Computed values

Within DFT-HSE06, the Ta$_2$VW$_3$(1 1 0) surface [P4/mmm, no. 123] (8.9 Å thick film) is found to have a work function φ of 4.9 eV.
The (100) surface of CaRu2C2 [I4/mmm] (7.5 Å film) was studied in TM, where its work function φ equals 4.4 eV.
Within HSE03, the AlPd$_2$(0 0 1) surface [Pnma, no. 62] (7.8 Å thick film) is found to have a work function φ of 4.4 eV.
the Ni$_4$Pd(1 0 0) surface [C2/m, no. 12] (10.8 Å thick film) was studied in rMS-RPBEl, where its work function φ equals 4.4 eV.
the Hf$_2$N$_4$NbTi(11-20) surface [R3m, no. 160] (6.2 Å thick film) was studied in DFT-HSE06, where its work function φ equals 3.2 eV.
the ordered LaSe$_{0.8}$S$_{0.2}$(1 1 0) surface [I4/mmm, no. 139] (9.0 Å thick film) was studied in DFT-HSE06 (remark: doubtful), where its work function φ equals 2.2 eV.
Within DFT-HSE06, the RuTa$_6$W$_5$(0 0 1) surface [Immm, no. 71] (20.3 Å thick film) is found to have a work function φ of 4.9 eV.
Within DFT-HSE06, a (11-20) film of Ir$_2$O$_6$Y (about 10 Å thick, orientation given in the ordered crystal's axes, with carbon in place of the outermost oxygen) is found to have a work function φ of 5.4 eV.
Within rev-vdW-DF2, the Mo$_{10}$Ta(1 1 0) surface [C2/m, no. 12] (8.3 Å thick film) is found to have a work function φ of 3.7 eV.
the CoCu$_3$Ni(11-20) surface [R3m, no. 160] (7.4 Å thick film) was studied in HISS (remark: doubtful), where its work function φ equals 4.2 eV.
Within DFT-PBEsol, the iridium monosilicide(1 0 0) surface [P2$_1$/c, no. 14] (4.2 Å thick film) is found to have a work function φ of 5.2 eV. In the lab, IrSi (Pnma) shows a work function of 5.08 eV (photoemission in UHV).
Within HISS, the Al$_2$Mo(0 0 1) surface [Cmcm, no. 63] (9.2 Å thick film) is found to have a work function φ of 4.0 eV.
Within BLYP, the Se$_4$Ta$_3$(0001) surface [P6$_3$/m, no. 176] (8.5 Å thick film) is found to have a work function φ of 3.8 eV.
Within DFT-HSE06, the GeIn$_2$Pd$_5$(1 0 0) surface [Pbam, no. 55] (5.6 Å thick film) is found to have a work function φ of 4.5 eV.
Within r²SCAN+rVV10, the (001) surface of rock-salt YSb [Fm-3m] (9.2 Å film) is found to have a work function φ of 3.9 eV.
the Co$_2$Fe$_3$Mn$_2$(1 1 0) surface [C2/m, no. 12] (7.6 Å thick film) was studied in DFT-HSE06, where its work function φ equals 3.8 eV.
the ordered In$_{0.5}$Ga$_{0.5}$O(11-20) surface [R-3m, no. 166] (7.5 Å thick film) was studied in DFT-r2SCAN (remark: doubtful), where its work function φ equals 4.1 eV.
Within DFT-PBEsol, the SrSi2-type barium disilicide(0 0 1) surface (8.3 Å thick film) is found to have a work function φ of 3.4 eV.
A sheet of TaSn3S4Se4 [Pm] (1 layer) was studied in r²SCAN+D3(BJ), where its work function φ equals 5.5 eV.
Within DFT-HSE06, a (110) film of C$_3$Hf$_3$N$_2$Nb$_2$ (about 9 Å thick, orientation given in the ordered crystal's axes, with silicon in place of the outermost carbon) is found to have a work function φ of 4.5 eV.
Within DFT (LDA), the AuCu$_2$Hf$_3$Zn$_3$(10-10) surface [P-62m, no. 189] (6.0 Å thick film) is found to have a work function φ of 4.1 eV.
the NpPd$_2$Si$_2$(1 0 0) surface [I4/mmm, no. 139] (4.0 Å thick film) was studied in DFT-PBEsol (remark: not the ground state), where its work function φ equals 4.2 eV.
The (010) surface of V3Mo [Immm] (12.8 Å film) was studied in DFT-r2SCAN, where its work function φ equals 4.8 eV.
Within r²SCAN+SOC, the TaTi(1 0 0) surface [Cmmm, no. 65] (9.3 Å thick film) (remark: doubtful: the cells may differ in a second way, such as a distortion that only some of them made, so their differences needn't come from the stated change) is found to have a work function φ of 4.6 eV.
Within DFT-r2SCAN, the CHf$_6$N$_5$(0 1 0) surface [Cmmm, no. 65] (20.4 Å thick film) is found to have a work function φ of 2.1 eV.
the PtRh$_2$(0 0 1) surface [I4/mmm, no. 139] (11.5 Å thick film) was studied in r²SCAN+SOC, where its work function φ equals 5.2 eV.
Within DFT-PBEsol, the Cu$_8$Sn(0 0 1) surface [I4/mmm, no. 139] (7.4 Å thick film) (remark: doubtful: the k-mesh, or the interpolation on it, may be too coarse) is found to have a work function φ of 4.6 eV.
Within vdW-DF-cx, the AlNbRu$_3$Ti(0 1 0) surface [Amm2, no. 38] (6.4 Å thick film) is found to have a work function φ of 4.3 eV.
The (101) surface of VCr2Mn3 [P4/mmm] (8.0 Å film) was studied in BEEF-vdW, where its work function φ equals 4.3 eV.
Within DFT-r2SCAN, the (100) surface of SrCu3Ge2 [C2/m] (14.2 Å film) is found to have a work function φ of 3.6 eV.
Within DFT-HSE06, the (010) surface of Ba2AuCu [Amm2] (9.1 Å film) is found to have a work function φ of 2.7 eV.
Within DFT-r2SCAN, the Ag$_7$Cu$_2$(1 0 0) surface [P-1, no. 2] (4.8 Å thick film) (remark: doubtful: a label or description may not fit the structure that was computed) is found to have a work function φ of 4.1 eV.